How well do first-principles methods describe HgCl2 (Pnma)?

Static dielectric constant. Calculations give 7.5 with r²SCAN+rVV10. Measurements give 6.52.

Volume. Calculations give 27.47 Å³/atom with optB88-vdW, 30.36 Å³/atom with vdW-DF2, 28.66 Å³/atom with PET-MAD (a learned potential that was trained on r²SCAN), at its own relaxed structure and not DFT's, 28.16 Å³/atom with r2SCAN, 27.74 Å³/atom with PBE+D3, 27.04 Å³/atom with rVV10, 27.01 Å³/atom with vdW-DF-cx, 27.49 Å³/atom with revPBE+D3, 24.42 Å³/atom with LDA, 31.94 Å³/atom with HSE06, 28.22 Å³/atom with r²SCAN-L, 27.87 Å³/atom with SCAN, 28.95 Å³/atom with MS2 and 28.11 Å³/atom with LAK. Experiment gives 27.37 Å³/atom (diffraction).

Density. Calculations give 5.134 g/cm³ with HSE06+D3, 5.34 g/cm³ with r2SCAN, 5.53 g/cm³ with r²SCAN+D4, 5.53 g/cm³ with optB86b-vdW, 5.47 g/cm³ with rev-vdW-DF2 and 5.7 g/cm³ with r²SCAN+rVV10. Experiment gives 5.42 g/cm³ and 5.44 g/cm³.

Cohesive energy. Calculations give 1.66 eV/atom with RPA, on the r²SCAN+rVV10 structure, 1.81 eV/atom with r2SCAN and 1.97 eV/atom with r²SCAN+rVV10. Measurements give 529 kJ/mol, or 1.828 eV per atom (enthalpy of atomisation at 298 K), 1.84 eV per atom (heats of formation) and 125.8 kcal/mol, or 1.818 eV per atom (298 K).

Band gap. Calculations give 3.16 eV with r²SCAN+D3(BJ), 2.85 eV with revPBE+D3, 5.17 eV with G0W0 from r²SCAN, on the r²SCAN+rVV10 structure, 3.19 eV with r²SCAN with spin-orbit coupling, on the r²SCAN+rVV10 structure, 2.59 eV with optB88-vdW, 4.79 eV with GLLB-SC, on the r²SCAN+rVV10 structure, 2.78 eV with PBE+D3, 5.53 eV with DD-RSH-CAM with spin-orbit coupling, on the r²SCAN+rVV10 structure, 5.11 eV with GW (G0W0 from PBE), 4.13 eV with HSE06, 2.30 eV with vdW-DF2, 3.27 eV with SCAN, 4.40 eV with mTASK, on the r²SCAN+rVV10 structure and 3.96 eV with r²SCANh, on the r²SCAN+rVV10 structure. Measurements give 4.4 eV.

Formation energy. Calculations give -0.685 eV/atom with vdW-DF2, -0.796 eV/atom with r2SCAN, -0.801 eV/atom with r²SCAN+D3(BJ), -0.734 eV/atom with HSEsol, -0.75 eV/atom with RPA, on the r²SCAN+rVV10 structure, -0.738 eV/atom with HSE06, -0.723 eV/atom with vdW-DF-cx, -0.837 eV/atom with r²SCAN+D4, -0.758 eV/atom with r²SCAN-L, -0.798 eV/atom with HSE06+D3, -0.595 eV/atom with PET-OMat (a learned potential that was trained on PBE), at its own relaxed structure and not DFT's, -0.763 eV/atom with optB86b-vdW, -0.839 eV/atom with r²SCAN+D3 and -0.768 eV/atom with LDA. In the lab it is -224 kJ/mol, or -0.774 eV/atom (formation enthalpy, 298 K), -224.3 kJ/mol, or -0.7749 eV/atom (formation enthalpy, orthorhombic) and -55 kcal/mol, or -0.795 eV/atom (formation enthalpy, HgCl2 type, 298 K).